Calculated properties

Crystal & Space group & Case & Method & Remark & Result & experimental value \\
\hline
tetragonal perovskite CsAgF$_{3}$ & - & +2.25% uniaxial strain along [110] & LDA & - & volume 16.4 Å³ per atom & unstrained CsAgF3 (I4/mcm): volume = 17.94 Å³/atom (diffraction) \\
WTa3N2 & Imm2 & - & GGA-PBE & - & density of states within about 0.2 eV of the Fermi level 0.404 states/eV per atom & - \\
Pt$_{6}$GaPb & P4/mmm & +1% biaxial strain in the (100) plane & PET-OMat-S (machine-learned potential) & - & volume 16.6 Å³ per atom & - \\
Hf$_{3}$InN$_{4}$ & Pm-3m & - & LDA & - & density of states within about 0.2 eV of the Fermi level 0.315 states/eV per atom & - \\
Pt$_{3}$Zn$_{3}$Sn$_{2}$ & P-6m2 & - & GGA-PBE & doubtful: it includes the strain energy of another functional's geometry & formation energy -0.25 eV per atom & - \\
La$_{2}$Sb & I4/mmm & +0.8% biaxial strain in the (001) plane & GGA-PBEsol & - & density of states within about 0.2 eV of the Fermi level 1.351 states/eV per atom; energy relative to the unstrained cell 1.130 meV/atom; mean in-plane stress, positive in tension 0.807 GPa & - \\
In$_{2}$PI & P3m1 & - & r2SCAN+D3(BJ) & - & density of states within about 0.4 eV of the Fermi level 0.168 states/eV per atom & - \\
cubic BaZrO$_{3}$ & Pm-3m & +2% biaxial strain in the (111) plane & GGA-PBEsol & - & volume 15.0 Å³ per atom & unstrained BaZrO3 (Pm-3m): volume = 14.73 Å³/atom (diffraction) \\